Computed values

Formula & Space group & Case & lab value & Theory & Remark & Calculated min. direct gap [eV] \\
\hline
Ba$_3$HfTi$_2$O$_9$ & No. 8 & under biaxial strain of -2.25% in the (001) plane, other dimensions fixed & - & DFT (PBE) & - & 2.312 \\
LiAlHf$_2$O$_6$ & No. 123 & - & - & HSE06 hybrid DFT & - & 1.515 \\
HgZnS$_2$ & No. 156 & ε$_{biax}$ = -1.2% in the (0001) plane & - & HSE06@PBE & - & 1.432 \\
Cs$_2$LiBiBr$_6$ & No. 123 & - & - & HSE06 hybrid DFT & - & 1.377 \\
TiSiN$_2$O & No. 4 & - & - & r²SCAN0 & - & 4.784 \\
Ca2Mg4AsBi3 & Cm & - & - & HSE06@PBE & - & 1.010 \\
Ba$_2$SnTiO$_6$ & No. 225 & - & - & r²SCAN0 & - & 5.731 \\
Zr$_3$GeO$_8$ & No. 121 & ε$_{biax}$ = +1.6% in the (001) plane & - & HSE06@PBE & - & 6.040 \\
ZrO$_2$ & No. 29 & - & ZrO2 (monoclinic, P21/c): smallest direct gap 5.3 eV (electron energy loss spectroscopy) & HSE06 hybrid DFT & - & 5.665 \\
Sc$_2$InYN$_4$ & No. 65 & - & - & DFT (PBE) & - & 0.783 \\
wurtzite InP & - & +3.6% axial strain along [0001] at fixed cross-section & InP (P63mc): band gap 1.42 eV (nanostructure, 300 K, photoluminescence) & PBE0@PBE & - & 1.645 \\
tetragonal HfO$_2$ & - & ε$_{biax}$ = +1% in the (001) plane & unstrained HfO2 (monoclinic, P21/c): smallest direct gap 5.61 eV (powder, 300 K, diffuse reflectance) & optB88-vdW & - & 4.774 \\
defect chalcopyrite CdIn2Te4 & I-4 & - & smallest direct gap 1.25 eV (293 K, unpolarized, optical absorption) & DFT-LDA & - & 0.751 \\
Pb$_2$TiSnO$_6$ & No. 99 & uniaxial strain ∥ [110]: +1% & - & r²SCAN+rVV10 & - & 2.866 \\
wurtzite GaP & No. 186 & - & GaP (P63mc): band gap 2.19 eV (nanostructure, film, 10 K, photoluminescence excitation) & AM05 & - & 1.348 \\
Dion–Jacobson layered perovskite CsLaNb$_2$O$_7$ & - & uniaxial strain ∥ [100]: +2% & - & r2SCAN meta-GGA & - & 2.285 \\
GeBiSbTe4 & - & sheet & - & HSE06 hybrid DFT & - & 1.300 \\
4H-SiC & P63mc & - & SiC (cubic, F-43m): smallest direct gap 6.0 eV (300 K) & TPSS & - & 3.456 \\
MoSe$_2$ & - & ultrathin sheet & - & DFT (PBEsol) & - & 1.584 \\
BCT-ZnO & - & - & ZnO (P63mc): band gap 3.35 eV (300 K) & HSE06@PBE & - & 2.545 \\
GaAlAsSb & No. 25 & - & - & HSE06@PBE & doubtful: the step to a band edge, which was taken from another method's bands, may not hold here & 0.910 \\
Mo$_2$SeTe$_3$ & No. 187 & - & - & rev-vdW-DF2 & - & 0.597 \\
GaN & P63/mmc & started as P63/mmc & GaN (wurtzite, P63mc): band gap 3.44 eV (300 K) & GW (G0W0 from PBEsol) & - & 2.096 \\
Pb$_2$SSe & No. 156 & - & PbS0.5Se0.5 (alloy, Fm-3m): band gap 0.33 eV (300 K) & GLLB-SC & - & 2.125 \\